DFT results

Mn2FePtZn4 in Pmmm, +1% [100] uniaxial strain by DFT-PBE → net spin moment 1.10 μB per atom
Pb2ScNbO6 in Amm2 by DFT-HSE06 → theoretical E_gap 3.74 eV [experiment: Pb2ScNbO6 (alloy, Pm-3m): band gap 3.2 eV (optical absorption edge)]
TiIrSi4 in R-3m, on the lattice of TiNiSi4 by DFT (LDA) → electronic density of states near the Fermi level (within about 0.2 eV) 0.344 states/eV per atom
FePt2Li in P4/mmm by DFT-PBE (remark: not the ground state) → volume 13.8 A^3/atom
L12 Ni3Al by DFT-PBEsol → electronic density of states near the Fermi level (within about 0.2 eV) 0.904 states/eV per atom, average Fermi velocity 2.379 10⁵ m/s, spin polarisation of the electronic states near the Fermi level -39.00 %, maximum local spin moment 0.239 Bohr magnetons, intraband plasma frequency ω_p (isotropic average) 4.391 eV, ⟨ρλ⟩ (orientational average) 9.490 10⁻¹⁶ Ω m² [experiment: ordered moment 0.075 μB (cubic Cu3Au type (L1_2), for Ni, magnetisation)]
WZr2SnS8 in Pm, at 4 GPa by rev-vdW-DF2 → a-axis lattice constant 6.338 Å, b-axis lattice constant 3.497 Å, unit-cell parameter c 11.18 Å, crystal density 5.066 g/cc, mean nearest-neighbour (NN) spacing 2.480 Å, average distance from the S site to its 3 nearest neighbors 2.526 Å
In2AlP3 in P3m1 by MACE-MPA-0 (machine-learned potential) → E_f -0.34 eV atom⁻¹
perovskite TlMnF3 by DFT-PBEsol (remark: not the ground state) → net spin moment 1.00 μB per atom
Si3C5 in P-43m, -2.25% (001) biaxial strain, out-of-plane dimension fixed by WC (remark: without LO-TO splitting) → highest-frequency Γ mode without LO–TO splitting 939 cm^-1
TbCo4B4 in P42/nmc by DFT-PBE → volume 9.7 A^3/atom
Ga2PSb in R3m, biaxial ε_∥ = -1.2%, (11-20) plane by DFT-PBE → E(ε) − E(0) 3.042 meV atom⁻¹, ⟨σ_∥⟩ (tension positive) -1.532 GPa
ZrTiSe4, 2D sheet, -1.6% in-plane biaxial strain by DFT-PBE → mean nearest-neighbour (NN) spacing 2.595 Å, geometric thickness (center to center of the outermost atoms) 3.233 Å, minimum first-shell coordination distance d_min of Zr 2.669 Å, longest Zr bond length in the first coordination shell 2.672 Å
IrAl3 in Pmm2 by DFT-PBE → transverse wave speed c_T in a polycrystalline solid 2.325 km/s, elastic Debye temperature θ_D 319.0 K
weberite-type Y3TaO7 in C2221, +2% [010] uniaxial strain by CHGNet 0.3.0 (machine-learned potential) → E(ε) − E(0) 3.088 meV atom⁻¹, σ (uniaxial, tension positive) 3.645 GPa
wurtzite ZnS in P63mc, -1.2% uniaxial strain along [11-20] by HSE06@PBE → theoretical smallest direct gap 3.428 eV [experiment: unstrained ZnS (2H, P63mc): band gap 3.91 eV (2 K, gap at Gamma)]
Mg2ZnPb2 in P2/c by DFT-r2SCAN → volume 25.6 A^3/atom
LiCo4Au2Cd in Pmmm by DFT (LDA) → crystal density 11.81 g/cc, mean nearest-neighbour (NN) spacing 2.507 Å, a-axis lattice constant 2.652 Å, b-axis lattice constant 5.228 Å, unit-cell parameter c 7.593 Å, average distance from the Co site to its 12 nearest neighbors 2.651 Å
tetragonal HfO2 by SevenNet-0+D3(BJ) (machine-learned potential) → E_f -3.61 eV atom⁻¹ [experiment: HfO2 (phase not stated): formation enthalpy -1118 kJ/mol (298 K)]
LiTi3O4 in Cmmm, at 10 GPa by SevenNet-0 (machine-learned potential) → volume 8.8 A^3/atom
Na4MoWO8 in F-43m, +1.2% [110] uniaxial strain by DFT-PBEsol (remark: doubtful) → electron effective mass m* 7.38 mₑ
ZrNb5N6 in R32, at 3 GPa by DFT-PBEsol → a-axis lattice constant 5.160 Å, unit-cell parameter c 16.44 Å, crystal density 8.409 g/cc, mean nearest-neighbour (NN) spacing 2.176 Å, minimum first-shell coordination distance d_min of Nb 2.164 Å, longest Nb bond length in the first coordination shell 2.204 Å
MgCd2ZnO4 in Pm by DFT-PBEsol → bulk modulus B_0 109 GPa
Zn3PbSn2P6 in P-4m2 by DFT-PBE → a-axis lattice constant 4.076 Å, unit-cell parameter c 17.09 Å, crystal density 4.834 g/cc, mean nearest-neighbour (NN) spacing 2.444 Å, minimum first-shell coordination distance d_min of Pb 2.626 Å, longest Pb bond length in the first coordination shell 2.626 Å
Mg3Zn5O8 in Pm, uniaxial [001] strain of +2%, laterally clamped by DFT-PBEsol → electron effective mass m* 0.23 mₑ
LiAg3Cl4 in P-43m by PET-OMat-S (machine-learned potential) → E_f -0.94 eV atom⁻¹
Fe2Pt3PdNi2 in Pmm2, -2.4% [001] uniaxial strain by DFT-PBEsol → volume 13.0 A^3/atom
LiNbS3 in R3c, -4.5% (0001) biaxial strain, out-of-plane dimension fixed by PBE0@PBE → theoretical E_gap 2.06 eV
InGaAl2O6 in Cm, +1.5% [001]/[010] shear strain by DFT-r2SCAN → electron effective mass m* 0.32 mₑ
H4PF in P63mc by DFT-PBE → electron effective mass m* 0.54 mₑ
Ga2CS in P3m1, biaxial ε_∥ = +2%, (0001) plane by DFT (LDA) → volume 16.0 A^3/atom
GeF2 in Pnma by DFT-PBE → mean nearest-neighbour (NN) spacing 1.951 Å, b-axis lattice constant 3.504 Å
D022 TaAl3 in I4/mmm, at 4 GPa by EAM (force field) → volume 16.2 A^3/atom [experiment: TaAl3 (I4/mmm) at ambient pressure: volume 15.75 Å³/atom (293 K, diffraction)]